GFN1-xTB (tight binding) run on Cu2MgCl4 [No. 39], at a pressure of 0.5 GPa (remark: doubtful) finished: hole mass (harmonic mean over directions) = 5.141 m_e
r2SCAN meta-GGA run on Ca3Y2MoO9 [No. 164] finished: hole mass (harmonic mean over directions) = 1.492 m_e
DFT-LDA run on ZnAg2C2O6 [No. 147] (remark: doubtful) finished: hole mass (harmonic mean over directions) = 1.957 m_e
mBJ run on Mg3Nb2O8 [C2/m] (remark: doubtful) finished: hole mass (harmonic mean over directions) = 3.506 m_e
rVV10 run on C8H12O4 [No. 2] (remark: doubtful) finished: hole mass (harmonic mean over directions) = 2.481 m_e
r²SCAN+D3(BJ) run on AlPO2Se2 [No. 1] finished: hole mass (harmonic mean over directions) = 1.108 m_e
HSE06+D3 run on GeIF3 [No. 36], at a pressure of 3 GPa (remark: doubtful) finished: hole mass (harmonic mean over directions) = 1.511 m_e
HISS run on C3H3BrN2O3 [No. 11], (001) in-plane biaxial strain of +1%, no out-of-plane cell relaxation (remark: doubtful) finished: hole mass (harmonic mean over directions) = 2.716 m_e
EV93 run on Ga2Al3BAs6 [No. 8], (010) biaxial strain, ε = +2.4% finished: hole mass (harmonic mean over directions) = 0.192 m_e
r²SCAN+D4 run on GaSCl [No. 38], (001) biaxial strain, ε = +1.5% finished: hole mass (harmonic mean over directions) = 1.782 m_e, energy relative to the unstrained cell = 2.381 meV/atom, mean in-plane stress, positive in tension = 1.124 GPa
DFT-LDA run on CH7N7O4 [No. 7], (001) biaxial strain, ε = -3% (remark: doubtful) finished: hole mass (harmonic mean over directions) = 3.608 m_e
EV93 run on Cs2SiS3 [C2/m], +2% uniaxial strain along [100] (remark: doubtful) finished: hole mass (harmonic mean over directions) = 2.922 m_e
DFT-LDA run on AgCdAlTe3 [No. 8], (001) biaxial strain, ε = +0.8% (remark: doubtful) finished: hole mass (harmonic mean over directions) = 0.652 m_e
DFT (PBEsol) run on Pb2LiCuS2F2 [No. 115], (001) in-plane biaxial strain of -3.6%, no out-of-plane cell relaxation finished: hole mass (harmonic mean over directions) = 0.843 m_e, energy relative to the unstrained cell = 26.88 meV/atom, mean in-plane stress, positive in tension = -7.344 GPa
r²SCAN+D3(BJ) run on ZrS3 [No. 63], at a pressure of 3 GPa (remark: doubtful) finished: hole mass (harmonic mean over directions) = 1.568 m_e [experiment: ZrS3 (P21/m) at ambient pressure: hole mass 0.87 m_e (along b, nano-ARPES)]
LDA (VWN) run on AgCdF3 [Pm-3m] (remark: doubtful) finished: hole mass (harmonic mean over directions) = 0.920 m_e
DFT (PBEsol) run on CaInBr3 [No. 62] finished: hole mass (harmonic mean over directions) = 0.979 m_e
DFT (PBEsol) run on InGaZnO4 [No. 160], shear strain of +1.5% between the [11-20] and [1-100] directions (remark: doubtful) finished: hole mass (harmonic mean over directions) = 1.051 m_e
r2SCAN meta-GGA run on Cd3Y2O6 [R3m] finished: hole mass (harmonic mean over directions) = 0.886 m_e
r2SCAN meta-GGA run on BaHfN2O8 [No. 164] (remark: doubtful: two programs disagree under PBEsol) finished: hole mass (harmonic mean over directions) = 2.579 m_e
r2SCAN meta-GGA run on ScInPbI6 [No. 149] finished: hole mass (harmonic mean over directions) = 1.353 m_e, shear modulus (Hill average) = 4.80 GPa, Young's modulus (Hill average) = 12.90 GPa, elastic constant C11 = 24.72 GPa, elastic constant C12 = 15.39 GPa
r2SCAN meta-GGA run on Mg3Cd2HgTe6 [No. 8], uniaxial [100] strain of -1.5% finished: hole mass (harmonic mean over directions) = 0.326 m_e, energy relative to the unstrained cell = 0.960 meV/atom, uniaxial stress, positive in tension = -0.565 GPa
DFT (PBEsol) run on Cs6OSe2 [No. 164], at a pressure of 0.5 GPa (remark: doubtful) finished: hole mass (harmonic mean over directions) = 1.280 m_e
DFT-LDA run on SnB2O3F2 [No. 157] finished: hole mass (harmonic mean over directions) = 1.596 m_e, shear modulus (Hill average) = 68.06 GPa, Young's modulus (Hill average) = 165.1 GPa, elastic constant C11 = 269.3 GPa, elastic constant C12 = 75.01 GPa
TASK run on W2MoSe4Te2 [No. 156], (0001) in-plane biaxial strain of +1.5%, no out-of-plane cell relaxation finished: hole mass (harmonic mean over directions) = 1.115 m_e
SCAN+rVV10 run on wurtzite GaP, at a pressure of 2 GPa finished: hole mass (harmonic mean over directions) = 0.282 m_e [experiment: GaP (F-43m) at ambient pressure: hole mass 0.67 m_e (300 K)]
DFT-LDA run on Cu3VSe2Te2 [No. 160] finished: hole mass (harmonic mean over directions) = 0.538 m_e
DFT-LDA run on BiNbO4 [No. 141] finished: hole mass (harmonic mean over directions) = 0.647 m_e
vdW-DF3-opt1 run on SrS3 [No. 41], (001) biaxial strain, ε = +1.2% finished: hole mass (harmonic mean over directions) = 0.742 m_e
r2SCAN meta-GGA run on monoclinic NiWO4, at a pressure of 6 GPa finished: hole mass (harmonic mean over directions) = 1.633 m_e, largest spin moment on one atom = 1.648 μB [experiment: NiWO4 (P2/c): ordered moment 2.25 μB (for Ni, by neutron diffraction, on a single crystal)]
DFT (PBEsol) run on Sr2MgTe3 [P-3m1] finished: hole mass (harmonic mean over directions) = 0.304 m_e, shear modulus (Hill average) = 21.57 GPa, Young's modulus (Hill average) = 54.80 GPa, elastic constant C11 = 64.11 GPa, elastic constant C12 = 25.69 GPa
r2SCAN meta-GGA run on huebnerite MnWO4 finished: hole mass (harmonic mean over directions) = 1.032 m_e, largest spin moment on one atom = 4.470 μB [experiment: ordered moment 4.6 μB (for Mn, at a low temperature, by neutron powder diffraction, on a polycrystal)]